According to HISS, CdHgZn₄Se₂Te₄ (space group C222, #21) (SL with (m, n) = (1, 1)) has an atomic volume of 25.6 Å³/atom.
According to r2SCAN, Sc₄As₂BiSb (space group R3̄m, #166) (SL with (m, n) = (2, 2)) has an atomic volume of 23.3 Å³/atom.
According to PBEsol, CeAuGe (space group P63mc) has an atomic volume of 21.7 Å³/atom. Measurements on it find a volume of 22.79 Å³/atom (diffraction).
At the r2SCAN level, AgIn3Sb2Se2 (space group P-4m2) shows an atomic volume of 31.6 Å³/atom.
At the SevenNet-l3i5 (machine-learned potential) level, MoWCoNi (space group P4/nmm, #129) (SL with (m, n) = (1, 1)) shows an atomic volume of 13.3 Å³/atom.
According to SOGGA11, LaOH (space group F4̄3m, #216) has an atomic volume of 15.0 Å³/atom.
At the r2SCAN level, BaSrCa₄SeTe₅ (space group C2/m, #12) (SL with (m, n) = (2, 2)) shows an atomic volume of 34.2 Å³/atom.
At the MACE-MPA-0 (machine-learned potential) level, HfNi₂Si₂ (space group I4/mmm, #139) shows an atomic volume of 13.6 Å³/atom.
At the PBEsol level, Ti2Co2Ni2GaAl (space group P-4m2) shows an atomic volume of 12.1 Å³/atom.
At the HSE06 level, Pt2Mo-type MoNi₂ shows an atomic volume of 11.9 Å³/atom.
At the LAK level, ordered Al₀.₅Ga₀.₅N (space group P4̄m2, #115) (SL with (m, n) = (2, 2)) shows an atomic volume of 11.1 Å³/atom.
At the r2SCAN level, ordered RbCuS₀.₅Se₀.₅ (space group Amm2, #38) shows an atomic volume of 31.5 Å³/atom.
At the rev-vdW-DF2 level, germanium diselenide (GeSe₂) (space group P2₁/c, #14) shows an atomic volume of 27.4 Å³/atom.
At the SevenNet-0 (machine-learned potential) level, HfScGa4 (space group Pmma) (2 + 2 superlattice) shows an atomic volume of 17.8 Å³/atom.
According to r2SCAN, CdHgSn2Se2 (space group Pccm) (1 + 1 superlattice) has an atomic volume of 27.0 Å³/atom.
At the HSE06 level, chalcopyrite copper gallium telluride (space group I4̄2d, #122) shows an atomic volume of 27.6 Å³/atom.
According to optB88-vdW, NiPtZn₆ (space group P4/mmm, #123) (SL with (m, n) = (1, 1)) has an atomic volume of 13.4 Å³/atom.
According to r2SCAN, PbZr3 (space group I4/mmm) has an atomic volume of 23.2 Å³/atom.
At the HSE06 level, SnPbTe₂ (space group P4/mmm, #123) (SL with (m, n) = (1, 1)) shows an atomic volume of 33.4 Å³/atom.
According to PET-OMat-S (machine-learned potential), CsKTlGaPb₂ (space group Pm, #6) (SL with (m, n) = (2, 2)) has an atomic volume of 39.0 Å³/atom.
At the PBEsol level, Ru3AsP (space group P-3m1) (2 + 2 superlattice) shows an atomic volume of 14.3 Å³/atom.
At the r2SCAN level, CsAuSeS (space group P2/m) (4 + 4 superlattice) shows an atomic volume of 31.2 Å³/atom.
At the OFR2 level, ordered ZrIn₀.₅Ga₀.₅ (space group Cmmm, #65) shows an atomic volume of 19.9 Å³/atom.
According to MACE-MPA-0 (machine-learned potential), MnCdSe2 (space group P-3m1) (1 + 1 superlattice) has an atomic volume of 22.3 Å³/atom.